Simulation summary

crystal; symmetry; system; method; remark; result; lab value
CdHgTe₅Zn₃; No. 160; -; BEEF-vdW; -; calculated band gap Eg 0.36 eV; -
NdSc3O8; Cm; -; DFT-PBEsol; -; atomic volume 11.3 Å³ per atom; -
Au3Cu; -; (0001) film, about 12 Å thick ({0001} on the underlying hexagonal axes), with Ag for the outermost Au; vdW-DF-cx; -; work function Φ 4.84 eV; -
BaSe₂Zn; No. 84; -; HSE03+SOC; -; calculated direct gap Eg,dir 2.655 eV; -
BiCa₂F(001) surface; No. 14; 3.4 Å film; DFT-r2SCAN; -; calculated band gap Eg 1.31 eV; -
B2 TiRu; Pm-3m; -; DFT-HSE06; -; density of states N(E) averaged over approximately EF ± 0.4 eV 0.165 states/eV per atom; -
Co₄NbNi; No. 216; neutral nickel-on-cobalt antisite, 24-atom cell, from the pure elements; AM05; doubtful: it includes the strain energy of another functional's geometry; defect formation energy -0.12 eV; -
Pb₈S₄Se₃Te; -; nanosheet; HSE06@PBE; doubtful; electron affinity 2.78 eV; -
IrNiScTi(110) surface; No. 216; 6.6 Å film; rMS-RPBEl; -; density of states N(E) averaged over approximately EF ± 0.2 eV 0.827 states/eV per atom; -
CdCu₂GeSe₃Te; No. 8; bismuth-on-tellurium substitution, 1 in 4; r²SCAN+D3(BJ)-ATM; -; "total spin magnetic moment of the cell 0.926 μ_B; maximum local spin moment 0.169 μ_B"; -
Bi₂MnTe₄; No. 2; neutral manganese monovacancy (site 2 of 2), 28-atom cell; DFT-HSE06; not the ground state; "calculated largest energy gap near the Fermi level 0.691 eV; calculated HOMO-LUMO gap 0.000 eV; total spin magnetic moment of the cell 13 μ_B; maximum local spin moment 4.461 μ_B"; undoped Bi2MnTe4 (R-3m): band gap = 0.17 eV (single crystal, 30 K, infrared interband onset)
Cr₄InMoV₆; No. 71; -; DFT-r2SCAN; -; atomic volume 13.3 Å³ per atom; -
HfSe₃Tl₂; No. 11; nanosheet, 1 layer; rVV10; -; conduction-band effective mass 0.56 m0; -
Li₄O₁₂Ti₅; No. 15; niobium-on-titanium substitution (site 1 of 3), 1 in 10; DFT-r2SCAN; -; "cell parameter a 8.365 angstrom; unit cell dimension b 8.371 angstrom; cell parameter along the c axis 13.23 angstrom; mean distance between the dopant and its 6 nearest neighbours 2.007 angstrom; volumetric strain based on volume per atom 1.126 %"; -
Co₂Hf₃Zr; No. 26; rhodium-on-cobalt substitution (next to 5 Hf and 2 Zr), 1 in 8; DFT-r2SCAN; -; substitutional energy -1.18 eV; -
CaO₄Ru; No. 80; neutral calcium monovacancy, 24-atom cell; DFT-r2SCAN; -; "total spin magnetic moment of the cell 0.004 μ_B; maximum local spin moment 0.751 μ_B"; -